* CdSnI4 (C2/m): LDA (remark: doubtful: it includes the strain energy of another functional's geometry) formation energy from the elements -0.8 eV per atom
* MgInAlO4 (R3m): MACE-MPA-0+D3(BJ) (machine-learned potential) formation energy from the elements -2.6 eV per atom
* monoclinic potassium gold(III) chloride (P21/c, no. 14): PET-OMat-S (machine-learned potential) formation energy from the elements -1.1 eV per atom; vs lab value: formation enthalpy -609 kJ/mol (isoperibol solution calorimetry)
* orthorhombic magnesium zirconium oxide MgZr2O5 (Cmcm, no. 63): PBE+rVV10L (remark: doubtful: it includes the strain energy of another functional's geometry) formation energy from the elements -3.3 eV per atom